Calculated properties

[HSE06] SnCa2O4 in Pbam, No. 55, +3% biaxial strain in the (001) plane: calculated band gap Eg = 4.4 eV [observed: unstrained SnCa2O4 (Pbam): band gap 5.05 eV]
[HSE06] ordered Al0.5In0.5 in Pmma, No. 51: calculated band gap Eg = 0.0 eV
[r2SCAN] BiK3As6Se12 in P-3, No. 147: calculated band gap Eg = 1.8 eV
[HSE06] Zn4Sn4SeSTe6 in P-1, No. 2: calculated band gap Eg = 0.0 eV
[HSE06] PbZn2S3 in P-3m1, No. 164: calculated band gap Eg = 0.7 eV
[r2SCANh] Zn2Sn2SeTe3 in P3m1, No. 156: calculated band gap Eg = 1.2 eV
[HSE06] MoTa2W6Nb3 in Immm, No. 71, at 4.5 GPa: calculated band gap Eg = 0.0 eV
[r2SCAN] GaYS3 in Pnma, No. 62: calculated band gap Eg = 1.7 eV
[HSE06+D3] Sb2AsS2 in C2/m, No. 12: calculated band gap Eg = 0.6 eV
[LDA] Nb4TiTaGe4 in P4/m, No. 83, +2.25% biaxial strain in the (110) plane: calculated band gap Eg = 0.0 eV
[SCAN] PdSn6Se2 in P-62m, No. 189: calculated band gap Eg = 0.0 eV
[HSE06] Sr2Ca2AsBiO in I4mm, No. 107, +1.5% biaxial strain in the (110) plane: calculated band gap Eg = 1.6 eV
[HSEsol] Ag3Au in Pmm2, No. 25: calculated band gap Eg = 0.0 eV
[DD-PBE0] Ta2Co2AlBi in I-42d: calculated band gap Eg = 1.1 eV
[r2SCAN] InPd2Zr2P in I-42d, No. 122, +1.5% biaxial strain in the (100) plane: calculated band gap Eg = 0.5 eV
[HSE06] Cu2HgZrS2Te2 in C2, -0.75% uniaxial strain along [001]: calculated band gap Eg = 1.0 eV
[HSE06] MnC18N5H16O4 in P-1, No. 2, +3% uniaxial strain along [001]: calculated band gap Eg = 2.8 eV
[rVV10] C5FeTe5 in C2/c, No. 15, on the lattice of C5FeSe5: calculated band gap Eg = 0.0 eV
[AM05] AgSrBaAs in F-43m, No. 216 (remark: doubtful: the gap is so narrow that the bands may be crossed or inverted): calculated band gap Eg = 0.1 eV
[HSE06] CaMg5Se6 in C2/m: calculated band gap Eg = 3.0 eV
[DSH] Sn4CdMgO6 in Pm, No. 6, +2% biaxial strain in the (001) plane: calculated band gap Eg = 1.1 eV
[PBEsol+U] LaMnSbO6 in P312, -1% biaxial strain in the (0001) plane: calculated band gap Eg = 2.3 eV
[HSE06] Eu2CN2Cl2 in C2/m, No. 12: calculated band gap Eg = 2.7 eV
[B3LYP] Al2Ga2P3Sb in R3m, No. 160: calculated band gap Eg = 1.2 eV
[PBEsol] NiIr3Si2 in P-4m2, No. 115: calculated band gap Eg = 0.0 eV
[HSE06] AlAgGeS4 in C2, No. 5: calculated band gap Eg = 2.6 eV
[r2SCAN] ordered Mg0.25Zn0.75O in Pm, No. 6, +1.5% uniaxial strain along [001]: calculated band gap Eg = 1.8 eV [observed: Mg0.25Zn0.75O (alloy, wurtzite, P63mc): band gap 3.8 eV (film, 300 K, optical absorption)]
[HSE06] GaZnCu2Te4 in I-4, No. 82, +0.5% uniaxial strain along [100]: calculated band gap Eg = 0.0 eV
[HSE06] Mg4SSe3 in Amm2: calculated band gap Eg = 3.7 eV
[LDA] Zn4Au5Ge in P4/mmm, No. 123, at 8 GPa: calculated band gap Eg = 0.0 eV
[mTASK] simple cubic P: calculated band gap Eg = 0.0 eV [observed: P (black phosphorus): band gap 0.3 eV (multilayer)]
[LDA] MgAu2Ga in Fm-3m, +2.4% biaxial strain in the (001) plane, other dimensions held: calculated band gap Eg = 0.0 eV